Simulation summary

Compound	Symmetry	System	Method	Remark	Result	experiment
tetragonal YC$_{2}$	I4/mmm	+1% uniaxial strain along [110]	HSE06	without LO-TO splitting	highest Γ-point phonon frequency 1721 cm^-1	-
Ca2ZnPtN	P4/mmm	-	r²SCAN	-	calculated band gap 0.00 eV	-
MgBi$_{2}$Te$_{4}$	R$\bar{3}$m	+3.6% shear strain between [0001] and [1-100]	LDA	-	strain energy 3.828 meV per atom; τ 1.112 GPa	-
zinc-blende Si$_{0.5}$Ge$_{0.5}$	-	+2.25% uniaxial strain along [110], other dimensions held	WC	-	strain energy 5.326 meV per atom; applied uniaxial stress (σ > 0 for tension) 3.481 GPa	-
Co5Pt	Cmmm	-	GGA-PBEsol	-	calculated density 12.00 g/cm3; mean NN distance 2.462 angstrom; lattice parameter along the a axis 3.575 angstrom; b lattice parameter 10.60 angstrom; lattice constant c 3.577 angstrom; average distance from the Co site to its first coordination shell 2.610 angstrom	-
LaBi$_{2}$O$_{4}$Br	P4/mmm	-	MACE-MPA-0 (machine-learned potential)	-	V/N 19.0 Å³/atom	-
AgNi$_{2}$Sn	P4/mmm	-	r²SCAN+rVV10	-	enthalpy of formation 0.03 eV per atom	-
Sn2S3	C2/m	-	LDA	-	enthalpy of formation -0.48 eV per atom	Sn2S3 (Pnma): formation enthalpy = -254.5 kJ/mol (powder, 298 K, Knudsen effusion mass loss)
h-BN	-	at 4 GPa	HSE06	-	calculated band gap 5.42 eV	BN (hexagonal (α-BN), P63/mmc) at ambient pressure: band gap = 6.0 eV (approximate)
ordered RbAuSe$_{0.25}$S$_{0.75}$	Imm2	-	GGA-PBEsol	-	bulk modulus B 15 GPa	-
TiMo$_{5}$	Cmmm	-	GGA-PBEsol	-	V/N 15.3 Å³/atom	-
TiV$_{2}$MoSe$_{6}$	R3	-	TASK	-	density of electronic states g(E) within roughly 0.2 eV on either side of the Fermi level 0.355 states/eV per atom; spin polarization P close to the Fermi level 100 %; largest on-site spin moment 2.504 Bohr magnetons	-
AlMoSiN	P6$_{3}$mc	-	HISS	-	density of electronic states g(E) within roughly 0.2 eV on either side of the Fermi level 0.307 states/eV per atom	-
ordered In$_{0.4}$Ga$_{0.6}$P$_{0.4}$As$_{0.6}$	Imm2	+2% biaxial strain in the (001) plane, other dimensions held	PET-MAD-S 1.6 (machine-learned potential)	-	wavenumber of the lowest-lying optical phonon at the Brillouin zone centre (negative if imaginary) 52.12 cm^-1	-
CsScGeBr$_{6}$	P312	+4.5% shear strain between [11-20] and [0001]	HISS+SOC	-	calculated band gap 4.29 eV	-
Rb$_{3}$WO$_{3}$F$_{3}$	R3	+3% shear strain between [1-100] and [11-20]	HISS	-	calculated band gap 6.93 eV	-
LiThNSe	R$\bar{3}$m	-	PBE0-1/3	-	V/N 18.9 Å³/atom	-
AgSO$_{4}$	P$\bar{1}$	-3% biaxial strain in the (010) plane	r²SCAN	-	longest S–X distance (X = first-shell neighbor) 1.487 angstrom; lattice strain perpendicular to the (010) planes 3.240 %	-
VSe	P6$_{3}$/mmc	-	r²SCAN+SOC	not the ground state	net magnetic moment μ 1.49 μB per atom	-
Ga$_{2}$AlBP$_{4}$	P3m1	-1.5% biaxial strain in the (10-10) plane	PET-MAD-S 1.6 (machine-learned potential)	-	strain energy 5.448 meV per atom; ⟨σ$_{∥}$⟩ (tension positive) -3.320 GPa	-
Ba$_{2}$ZrGeO$_{6}$	Fm$\bar{3}$m	on the lattice of Ba2ZrSnO6	r²SCAN	-	mean NN distance 2.206 angstrom; mean distance d$_{avg}$ of the 6 nearest atoms from the Ge site 2.000 angstrom	-
Hf2ScN	P63/mmc	-	GGA-PBEsol	-	V/N 17.2 Å³/atom	-
Sc$_{3}$CuO$_{6}$	P$\bar{1}$	-	DD-r²SCANH	-	calculated band gap 2.37 eV	-
ordered AgZnInSe$_{2.5}$S$_{0.5}$	P1	-	r²SCANh	-	V/N 25.5 Å³/atom	-
WSSe	R3m	at 4 GPa	DD-RSH-CAM	-	calculated band gap 1.21 eV	WSSe (R3m): optical gap = 1.84 eV (film, 1 layer, photoluminescence band centre)
CdZn$_{2}$S$_{3}$	Cc	-	r²SCAN+D4	-	calculated band gap 2.19 eV	-
ordered NbAs$_{0.5}$P$_{0.5}$	Pc	+3.6% shear strain between [100] and [010]	GGA-PBEsol	-	strain energy 5.068 meV per atom; τ 2.794 GPa	-
B$_{4}$P$_{2}$AsSb	R3m	at 6 GPa	PET-MAD-S 1.6 (machine-learned potential)	-	V/N 13.2 Å³/atom	-
Ag$_{6}$In	C2/m	on the lattice of Ag6Al	HISS	-	density of electronic states g(E) within roughly 0.2 eV on either side of the Fermi level 0.218 states/eV per atom	-
CdHg2ZnTe4	Pmm2	-	GGA-PBEsol	-	bulk modulus B 43 GPa	-
SrPdSn2Si	I4mm	-	optB86b-vdW	-	density of electronic states g(E) within roughly 0.2 eV on either side of the Fermi level 0.315 states/eV per atom	-
InGa3Te4I4	P1	-	rVV10	-	m$_{h}$* (harmonic average over directions) 0.318 m0; Hill-averaged shear modulus G$_{H}$ 8.34 GPa; Young's modulus (Voigt–Reuss–Hill average) 21.68 GPa; ω$_{max}$(Γ) of the simulation cell 225.2 cm^-1; energy relative to the composition-weighted average of InTeI and GaTeI in their C2/m forms 4.789 meV per atom; ν$_{H}$ 0.300	-